Simulation summary

Q: What does DFT-r2SCAN give for KAgGe2H6 in Pm?
A: The calculated band gap is 2.1 eV.

Task: estimate the DFT-HSE06 result for AlGaO3 in R3c.
Answer: calculated band gap 5.8 eV
Measurements on AlGaO3 (alloy, R-3c) find a band gap of 6.45 eV (film, XPS energy-loss onset).

Q: What does DFT-HSE06 give for Mg4Mn3S6Se in R3m?
A: The theoretical density is 2.729 g/cm^3, the mean nearest-neighbor separation is 2.457 angstrom, the cell parameter a is 4.036 angstrom, the unit cell dimension c is 69.04 angstrom and the average Mn-site bond length (4 nearest neighbors) is 2.470 angstrom.

Task: estimate the PET-OMat-S+D3(BJ) (machine-learned potential) result for BaI4V in P2/m, no. 10.
Answer: lowest Γ-point phonon frequency excluding acoustic modes (imaginary reported as negative) 44.13 cm-1

Q: What does DFT-r2SCAN give for chalcopyrite copper aluminum diselenide (uniaxially strained by -1% along [001])?
A: The calculated band gap is 1.5 eV.
As measured, unstrained CuAlSe2 (chalcopyrite, I-42d) has a band gap of 2.65 eV (110 K, direct).

Task: estimate the DFT-r2SCAN result for AuCs5O2Te in P4/mmm, no. 123 (uniaxially strained by +1.5% along [001]).
Answer: volume 40 Å³/atom

Task: estimate the optB88-vdW result for CH4Bi2O in P-42_1m, no. 113 (under 3 GPa).
Answer: calculated band gap 0.0 eV

Q: What does DFT-r2SCAN give for HgPbSeTe in P4mm, no. 99 (in the PbSnSeTe lattice)?
A: The mean nearest-neighbor separation is 2.899 angstrom and the average Hg-site bond length (6 nearest neighbors) is 3.165 angstrom.

Q: What does r²SCAN+rVV10 give for SnPtTe4 in C2/m?
A: The volume is 29 Å³/atom.

Task: estimate the HSE12 result for PdSBr in C2/m (+1.5% biaxial strain in the (001) plane).
Answer: calculated direct band gap 2.107 eV

Task: estimate the r²SCAN+rVV10 result for Se4TaTi in C2/m, no. 12.
Answer: ΔEf -1.1 eV atom⁻¹

Q: What does SevenNet-l3i5 (machine-learned potential) give for Ag5Ta in P4/mmm, no. 123?
A: The ΔEf is 0.1 eV atom⁻¹.

Task: estimate the DFT-PBEsol result for C15 HfW2.
Answer: VRH Poisson's ratio 0.318, longitudinal sound speed in the polycrystalline material 4.670 km s⁻¹, transverse acoustic velocity vT in polycrystalline form 2.415 km s⁻¹ and Debye temperature ΘD from the average sound velocity 307.9 K

Q: What does DFT-r2SCAN give for AlCaIn2Mg in I-4m2, no. 119?
A: The ΔEf is -0.3 eV atom⁻¹.

Task: estimate the DFT-r2SCAN result for manganese tetraboride in Immm, no. 71.
Answer: magnetic moment per atom 0.1 μB per atom

Q: What does DFT-r2SCAN give for In3AlGa2As3Sb3 in P31m?
A: The ΔEf is -0.3 eV atom⁻¹.

Q: What does DFT-r2SCAN give for Co2Ni2CuRu2 in Pm?
A: The volume is 12 Å³/atom.

Task: estimate the SevenNet-0 (machine-learned potential) result for Ni2SbSc in Fm-3m, no. 225 (remark: without LO-TO splitting).
Answer: ω_max(Γ) 194 cm-1

Task: estimate the DFT-r2SCAN result for Hg2Pb3SSe4 in R3m, no. 160.
Answer: electron effective mass m* 0.17 m_e

Task: estimate the DFT-r2SCAN result for In3Pt2 in P-3m1, no. 164.
Answer: cell parameter a 4.564 angstrom, unit cell dimension c 5.579 angstrom, theoretical density 12.12 g/cm^3 and mean nearest-neighbor separation 2.734 angstrom
Experiment gives it a = 4.53, c = 5.51 Å (D5_13).

Task: estimate the DFT (LDA) result for TaTiWMo5 in I4mm.
Answer: DOS near EF (about ±0.2 eV) 0.550 states/eV per atom

Q: What does optB86b-vdW give for α-CF4 in C2/c (at 1 GPa)?
A: The electron effective mass m* is 0.68 m_e.

Task: estimate the DFT-PBEsol result for tin in Cmcm, no. 63 (+1.5% biaxial strain parallel to (001)).
Answer: volume 38 Å³/atom
In experiments on unstrained Sn (I41/amd), the volume is 27.05 Å³/atom (diffraction).

Q: What does DD-r²SCANH give for orthorhombic perovskite MgTiO3 in Pnma?
A: The calculated direct band gap is 4.482 eV.
Measurements on MgTiO3 (geikielite, R-3) find a band gap of 3.7 eV.

Task: estimate the GFN1-xTB (tight binding) result for S4Se4TiW3 in P3m1, no. 156 (remark: doubtful: it relaxed to a cell whose proportions differ from the given one's by over 8%).
Answer: volume 18 Å³/atom

Task: estimate the DFT-r2SCAN result for Ag2CdSiSe2Te2 in Fmm2 (+1% biaxial strain in the (001) plane).
Answer: volume 29 Å³/atom

Q: What does SevenNet-0+D3(BJ) (machine-learned potential) give for Ba2CaF2Se2 in P-4m2, no. 115?
A: The elastic tensor component C44 is 21.97 GPa, the VRH Poisson's ratio is 0.299, the longitudinal sound speed in the polycrystalline material is 3.888 km s⁻¹, the transverse acoustic velocity vT in polycrystalline form is 2.081 km s⁻¹ and the Debye temperature ΘD from the average sound velocity is 231.0 K.

Task: estimate the DFT-r2SCAN result for CsLi3O12Ta4 in Im-3, no. 204.
Answer: calculated band gap 2.9 eV

Q: What does DFT-PBEsol give for Co2Fe2MnPt in P4mm, no. 99 (remark: doubtful)?
A: The ΔEf is -0.1 eV atom⁻¹.

Task: estimate the PET-OMat-S (machine-learned potential) result for Fe8Zn in I4/mmm.
Answer: K0 118 GPa

Task: estimate the vdW-DF-cx result for PtZn3 in I4/mmm, no. 139.
Answer: volume 14 Å³/atom

Q: What does rVV10 give for C2H5N3S3 in Cc, no. 9 (remark: doubtful)?
A: The electron effective mass m* is 4.00 m_e.